DFT results

* ZrSrGeO₅ (C2/c): HSE06 hybrid DFT computed band gap E_g 5.5 eV
* Au₃Cs₃As₂ (R-3m): HSE06 hybrid DFT computed band gap E_g 1.9 eV
* Ba₂H₃Cl (P-3m1): r2SCANh computed band gap E_g 3.1 eV
* Hf₂BaO₅ (I4/mcm): HSE06 hybrid DFT computed band gap E_g 4.1 eV
* CaZnIn (P-62m): r2SCAN meta-GGA computed band gap E_g 0.0 eV
* NbKS₂ (P6₃/mmc): HSE06+D3 computed band gap E_g 1.5 eV
* Bi2PdO2S2 (Immm): HSE06 hybrid DFT computed band gap E_g 1.2 eV
* AlTlSi₂O₆ (I4/mcm): HSE06 hybrid DFT computed band gap E_g 4.8 eV
* Nb₂TiBr₆ (P1): HSE06 hybrid DFT computed band gap E_g 1.3 eV
* Rb4Tl4CaO5 (C2/m): an optimally tuned hybrid with spin-orbit coupling computed band gap E_g 1.7 eV
* kesterite SnZnCu₂Se₄ (I-4): HSE06 hybrid DFT computed band gap E_g 0.8 eV [observed: band gap 1.0 eV]
* K2Ag2GeS4 (I222): HSE06 hybrid DFT computed band gap E_g 2.4 eV